Calculated properties

formula	space group	method	remark	result	experiment
gadolinium calcium oxoborate	Cm	vdW-DF3-opt2	-	net magnetic moment μ 0.4 μ_B/atom	-
LiBH4	Pnma	rev-vdW-DF2	-	volume per atom 8 Å³ per atom	-
B2 cobalt aluminide	-	PBE+D3	-	K0 195 GPa	bulk modulus 162 GPa
zinc-blende aluminum arsenide	-	BEEF-vdW	-	volume per atom 24 Å³ per atom	volume 22.67 Å³/atom (diffraction)
cubic perovskite strontium germanate	-	LDA	-	lattice parameter along the a axis 3.763 Å	-
wurtzite beryllia	P6_3mc	revTPSS	-	vL 11.9 km s⁻¹; shear sound velocity 7.21 km s⁻¹; ΘD 1239 K	longitudinal speed of sound 12.16 km/s (298 K), transverse speed of sound 7.11 km/s (isotropic average), Debye temperature 1173 K
kesterite-type CZGS	-	r²SCAN-L	-	ΔEf -0.5 eV per atom	-
magnetite (ferrosoferric oxide)	Fd-3m	B3LYP	-	ΔEf -1.8 eV per atom	formation enthalpy -1117.1 kJ/mol (magnetite, 298 K)
cobalt metatitanate	R-3	MS2	in its own antiferromagnetic order	net magnetic moment μ 0.0 μ_B/atom	-
lanthanum vanadate	P2_1/c	HSE06+D3	the highest polar mode's	frequency of the q = 0 transverse optical mode 921 cm^-1	-
layered perovskite distrontium ruthenate	-	B3LYP	-	spin contribution to the Ru magnetic moment 1.01 Bohr magnetons	-
rock-salt lanthanum nitride	-	HSE06	-	lattice parameter along the a axis 5.288 Å	a = 5.3 Å (NaCl type)
barium pentatitanate	P2_1/c	LDA	-	static relative permittivity 44	static permittivity 41 (ceramic, at 10 GHz, hot pressed)
trippkeite copper(II) metaarsenite	-	BLYP	it relaxed far from the starting structure	elastic constant C33 107 GPa; elastic constant C44 2.8 GPa; elastic constant C66 2.2 GPa	-
β-FeB	Pnma	vdW-DF2	-	shear modulus (isotropic average) 121 GPa; isotropic modulus of elasticity E 313 GPa; isotropic Poisson ratio ν 0.289; elastic constant C11 333 GPa; elastic constant C12 191 GPa; elastic constant C13 169 GPa	Young's modulus 600 GPa (orthorhombic), Poisson's ratio 0.15
Cs2AgVS4	Fddd	MS2	-	volume per atom 32 Å³ per atom	volume 30.87 Å³/atom (diffraction)